HSE06@PBE predicts that a sheet of WSSe (Cm) (1 layer) has a calculated VBM–CBM gap of 2.23 eV. When WSSe (P3m1) is measured, the optical gap is 1.9 eV (film, 1 layer, 0 K, photoluminescence). HSE06 hybrid DFT predicts that Cd2SSe (R3m) has a calculated VBM–CBM gap of 1.60 eV. WC gives the (010) MoWTa surface (No. 38) (9.0 Å slab) a calculated VBM–CBM gap of 0.00 eV. PBE+D4 gives the (010) BaS2 surface (No. 15) (7.2 Å slab) a calculated VBM–CBM gap of 1.12 eV. Experiment gives BaS2 (C2/c) a band gap of 2.72 eV (nanostructure, diffuse reflectance). DFT-LDA gives SnGa4Ba (No. 156) a calculated VBM–CBM gap of 0.00 eV. r2SCAN+rVV10 gives 2H-MoTe2 a calculated VBM–CBM gap of 0.87 eV. In the lab, it shows a band gap of 1.0 eV (2H, indirect, bulk). r2SCAN meta-GGA gives CaPbHf2O6 (Pmm2) a calculated VBM–CBM gap of 3.75 eV. PBE0@PBE gives AlIn2PAs2 (No. 8) a calculated VBM–CBM gap of 2.10 eV. PBE+D3(BJ) gives chalcopyrite GaCuSe2 a calculated VBM–CBM gap of 0.22 eV. Experiment gives GaCuSe2 (I-42d) a band gap of 1.7 eV (chalcopyrite). HSE06@PBE gives ordered Mg0.5Cd0.5Se (No. 8) a calculated VBM–CBM gap of 2.24 eV. PW91 gives the (111) surface of delta-TiH2 (Fm-3m) (12.8 Å film) a calculated VBM–CBM gap of 0.00 eV. Measurements on bulk TiH2 (Fm-3m) find a band gap of 0 eV (metallic, no gap). DFT (PBEsol) predicts that ZnMgGe2O6 (No. 146) has a calculated VBM–CBM gap of 2.66 eV.